First-principles data

## trigonal RbAg$_{3}$Te$_{2}$ (P$\bar{3}$m1, No. 164)
HSE06 results
calculated largest spacing between adjacent energy levels near the Fermi level: 2.596 eV
calculated HOMO-LUMO gap: 2.596 eV

## orthorhombic Na$_{2}$AuBi (Cmcm, No. 63), selenium replacing bismuth (SeBi), on 1 of 8 sublattice sites
vdW-DF2 results
calculated largest spacing between adjacent energy levels near the Fermi level: 0.234 eV
calculated HOMO-LUMO gap: 0.000 eV

## rhombohedral InGa$_{2}$Al$_{3}$As$_{6}$ (R3, No. 146), carbon replacing arsenic (CAs) (site 3 of 4), on 1 of 24 sublattice sites
HSE06 results
calculated largest spacing between adjacent energy levels near the Fermi level: 1.625 eV
calculated HOMO-LUMO gap: 0.000 eV

## β-cristobalite silica (I$\bar{4}$2d, No. 122)
HSE06@PBE results
calculated largest spacing between adjacent energy levels near the Fermi level: 7.642 eV
calculated HOMO-LUMO gap: 7.642 eV
measured: SiO2 (phase not stated): band gap 9.0 eV (300 K)

## Ca2Nb2O7 (Fd-3m)
DD-r2SCANH results
calculated largest spacing between adjacent energy levels near the Fermi level: 3.484 eV
calculated HOMO-LUMO gap: 3.484 eV
measured: Ca2Nb2O7 (phase not stated): band gap 4.3 eV (powder)

## LiMgBN2 (I-4m2), S substituting for N, 1 in 18
PBEsol results
calculated largest spacing between adjacent energy levels near the Fermi level: 2.336 eV
calculated HOMO-LUMO gap: 0.000 eV

## cubic Rb$_{2}$CdNiF$_{6}$ (Fm$\bar{3}$m, No. 225), neutral vacant fluorine site (VF), supercell size: 30 atoms
HSE06 results
remark: not the ground state
calculated largest spacing between adjacent energy levels near the Fermi level: 2.658 eV
calculated HOMO-LUMO gap: 1.110 eV
net magnetic moment of the simulation cell (spin only): 5 μB
largest on-site spin moment: 1.792 μB

## monoclinic hafnium oxide, cadmium replacing hafnium (CdHf), doped with 12.5% cadmium
SCAN+rVV10 results
calculated largest spacing between adjacent energy levels near the Fermi level: 4.047 eV
calculated HOMO-LUMO gap: 0.040 eV
measured: undoped HfO2 (monoclinic, P21/c): band gap 5.7 eV

## In4AlAs5 (I-4), Ga substituting for In, 1 in 16
evGW0@r2SCAN results
calculated largest spacing between adjacent energy levels near the Fermi level: 0.792 eV
calculated HOMO-LUMO gap: 0.792 eV

## monoclinic zinc cyanamide (ZnCN$_{2}$) (C2, No. 5), selenium replacing nitrogen (SeN), on 1 of 16 sublattice sites
PBEsol results
remark: doubtful
calculated largest spacing between adjacent energy levels near the Fermi level: 1.366 eV
measured: undoped ZnCN2 (I-42d): band gap 4.32 eV (indirect gap)

## tetragonal Cu$_{2}$ZnI$_{4}$ (I$\bar{4}$2m, No. 121), neutral copper self-interstitial (Cu$_\text{i}$), supercell size: 35 atoms
HSE06 results
calculated largest spacing between adjacent energy levels near the Fermi level: 1.893 eV
calculated HOMO-LUMO gap: 0.000 eV
measured: Cu2ZnI4 (I-42m): band gap 3.1 eV (film, optical absorption)

## rhombohedral La$_{6}$UO$_{12}$ (R$\bar{3}$, No. 148), neutral hydrogen in an interstitial position (H$_\text{i}$), supercell size: 38 atoms
PBEsol results
calculated largest spacing between adjacent energy levels near the Fermi level: 2.222 eV
calculated HOMO-LUMO gap: 0.000 eV